Simulation summary

MnTi2SnO6 [R3], +1.5% biaxial strain in the (0001) plane by GGA-PBEsol → computed band-gap energy 1.4 eV
cubic SrRuO3 by WC (remark: doubtful) → magnetic moment per atom 0.3 μB/atom [measured: SrRuO3 (orthorhombic distorted perovskite (GdFeO3 type), Pnma): saturation moment per atom 0.28 μB (high-field magnetization)]
NiSi [Pmmn] by MACE-MPA-0 (machine-learned potential) (remark: doubtful: it relaxed to a cell whose proportions differ from the given one's by over 8%) → atomic volume 12 Å³ per atom [measured: NiSi (Pnma): volume 12.15 Å³/atom (diffraction)]
GeSi5 [P3m1] by HSE → computed direct band gap 2.155 eV